With rev-vdW-DF2, we obtain for KTl<sub>2</sub>AuO<sub>2</sub> (Pnnm) an average volume per atom of 23.3 A^3/atom.

With r2SCAN meta-GGA, we obtain for NaSr<sub>2</sub>LaSe<sub>4</sub> (Cmmm) a formation enthalpy of -2.20 eV/atom.

Calculations on NiBeGa2 (P4mm) with r2SCAN meta-GGA yield a formation enthalpy of -0.03 eV/atom.

Calculations on NaSrTiRuO<sub>6</sub> (I-4) with r2SCAN+rVV10 yield a formation enthalpy of -2.47 eV/atom.

With r2SCAN+rVV10, we obtain for Sr<sub>2</sub>Cu<sub>2</sub>PdO<sub>4</sub>Cl<sub>2</sub> (I4/mmm) a maximal altermagnetic spin-splitting energy of 0.24 eV, an avg. altermagnetic splitting ΔE<sub>avg</sub> of 0.030 eV and a stabilization energy of the best altermagnetic state over the best non-altermagnetic state of 0.7 meV per magnetic atom.

Calculations on CaMg2Sb2 (P-3m1) with r2SCANh yield an average volume per atom of 28.4 A^3/atom. Experiment gives it a volume of 28.51 Å³/atom (diffraction).

Calculations on NiAuF<sub>4</sub> (P-1) with r2SCAN+U yield a density of 6.99 g cm⁻³.

With r2SCAN meta-GGA, we obtain for HfHg (Imma) a net magnetic moment μ of 0.00 μB per atom.

Calculations on Y<sub>2</sub>IrCd (Fm-3m) with DFT (PBE) yield a density of 8.83 g cm⁻³, a formation energy ΔE<sub>cp</sub> relative to the most competing phases of 70 meV atom⁻¹, an E<sub>coh</sub> of 4.66 eV/atom and an electronic DOS g(E<sub>F</sub>) of 0.59 per eV per atom.

With r2SCAN meta-GGA, we obtain for NaCuMg<sub>3</sub>Se<sub>4</sub> (Pmm2) an average volume per atom of 25.6 A^3/atom.

Calculations on Sr<sub>2</sub>Rh<sub>3</sub>ZnP<sub>4</sub> (C222) with r2SCAN meta-GGA yield a modulus of elasticity in shear of 30 GPa and an E-modulus of 80 GPa.

Calculations on Ta<sub>2</sub>Mn<sub>3</sub>Ni (P4/mmm) with r2SCAN meta-GGA yield a largest local moment of 3.51 μ_B, a magnetisation μ<sub>0M</sub> of 0.63 T, an absolute DOS spin polarization at E<sub>F</sub> of 28 % and an energy of the lowest non-ferromagnetic order relative to the ferromagnetic state of -152 meV per magnetic atom.

With r2SCAN meta-GGA, we obtain for Mn<sub>5</sub>CoGa<sub>2</sub> (P-4m2) a largest local moment of 3.67 μ_B, a magnetisation μ<sub>0M</sub> of 0.17 T and an absolute DOS spin polarization at E<sub>F</sub> of 3 %.

Calculations on NiTc<sub>2</sub>O<sub>5</sub> (Cc) with r2SCAN+U yield a density of 6.35 g cm⁻³.

With DFT (PBE), we obtain for Cs<sub>3</sub>Cr<sub>2</sub>Br<sub>9</sub> (R3m) an average volume per atom of 36.2 A^3/atom. Experiment gives Cs3Cr2Br9 (P63/mmc) a volume of 32.56 Å³/atom (diffraction).

Calculations on PrScO<sub>3</sub> (Cmcm) with HSE06 hybrid DFT (remark: 4f levels left out) yield a calculated E<sub>g</sub> of 3.41 eV. As measured, PrScO3 (Pnma) has a band gap of 4.74 eV.

Calculations on Lu3Pt2CuIn3 (P-62m) with r2SCAN meta-GGA yield a formation enthalpy of -0.92 eV/atom.

Calculations on CsOsTeO<sub>6</sub> (P-4m2) with r2SCAN+rVV10 yield a largest local moment of 0.94 μ_B, a magnetisation μ<sub>0M</sub> of 0.00 T and an energy of the lowest non-ferromagnetic order relative to the ferromagnetic state of -168 meV per magnetic atom.

Calculations on MgIr<sub>2</sub>Se<sub>4</sub> (Fd-3m) with r2SCAN meta-GGA yield a modulus of elasticity in shear of 37 GPa and an E-modulus of 99 GPa.

Calculations on CaHfO<sub>3</sub> (R3c) with r2SCANh yield an average volume per atom of 12.9 A^3/atom.

With r2SCAN+rVV10, we obtain for Ra<sub>2</sub>BaBr<sub>6</sub> (P-62m) a net magnetic moment μ of 0.00 μB per atom.

Calculations on CaTaMoO6 (P21) with r2SCAN+U yield a formation enthalpy of -2.83 eV/atom.

With DFT (PBE), we obtain for HgTiO<sub>3</sub> (R3c) a formation enthalpy of -1.84 eV/atom.

With r2SCAN meta-GGA, we obtain for AgBiF<sub>9</sub> (P1) a largest local moment of 0.49 μ_B, a magnetisation μ<sub>0M</sub> of 0.00 T and an energy of the lowest non-ferromagnetic order relative to the ferromagnetic state of -1 meV per magnetic atom.